Simulation summary

- SrAl4O7 (C2/c, #15), under uniaxial strain of -1% in the [010] direction: DFT (r2SCAN) lattice constant a 13.10 Å, lattice constant b 8.939 Å, lattice constant c 5.558 Å, density 3.267 g/cm³, mean distance to the nearest neighbour 1.806 Å, shortest distance from Al to its first shell of neighbours 1.719 Å [experiment: SrAl4O7 (C2/c): a = 13.039, b = 9.011, c = 5.536 Å (crystal structure refinement, on the paper's own axes); SrAl4O7 (β, orthorhombic, Cmme): density 4.84 g/cm³ (single crystal, X-ray density, phase prepared at high pressure)]
- Sr2Ag (Pnnm, #58): MS-PBEl formation energy -0.16 eV per atom
- LiTlO (R-3m): r2SCAN+rVV10 calculated band gap 1.85 eV
- ZrTa2SiC2 (P63mc, #186), at the lattice parameters of ZrTa2AlC2: hybrid DFT (HSE06) calculated band gap 0.00 eV
- Sc2GeSe4 (R-3m): r2SCAN+D3(BJ) formation energy -0.75 eV per atom
- CsZnP (P63/mmc, #194): MACE-MPA-0 (machine-learned potential) (remark: without LO-TO splitting) highest zone-center phonon frequency 263 cm⁻¹
- Mg2CdZnS4 (R3m, #160): DFT (r2SCAN) (remark: without LO-TO splitting) highest zone-center phonon frequency 376 cm⁻¹
- PbMg4Te2Se3 (Cm): HSEsol+SOC calculated smallest direct gap 2.376 eV, hole mass (harmonic mean over directions) 1.026 m_e
- ordered Ba0.2Ca0.8O (C2/m, #12), at the lattice parameters of BaSr4O5: DFT (r2SCAN) mean distance to the nearest neighbour 2.414 Å, mean distance from the Ca site to its 6 nearest neighbours 2.585 Å
- TaSn3S5TeSe2 (Pm, #6): r2SCAN+rVV10 density 5.462 g/cm³, mean distance to the nearest neighbour 2.565 Å, lattice constant a 6.131 Å, lattice constant b 3.670 Å, lattice constant c 13.28 Å, β of the conventional cell 90.83 °
- ScCu4In (F-43m): MS2 calculated band gap 0.00 eV
- NiO (P3m1, #156): DFT (r2SCAN) lowest optical phonon at the zone centre (negative if imaginary) -321.5 cm⁻¹
- GaB2N2P (I-4m2): PET-OMAD-S (machine-learned potential) bulk modulus 202 GPa
- Pt7Pd (Fm-3m, #225): PET-OMat-S (machine-learned potential) formation energy -0.02 eV per atom
- TiTaCu (P4/nmm, #129): hybrid DFT (HSE06) calculated band gap 0.00 eV
- AgPO3 (C2/m, #12): hybrid DFT (HSE06) volume 11.1 Å³ per atom [experiment: AgPO3 (P21/c): volume 13.24 Å³/atom (293 K, diffraction)]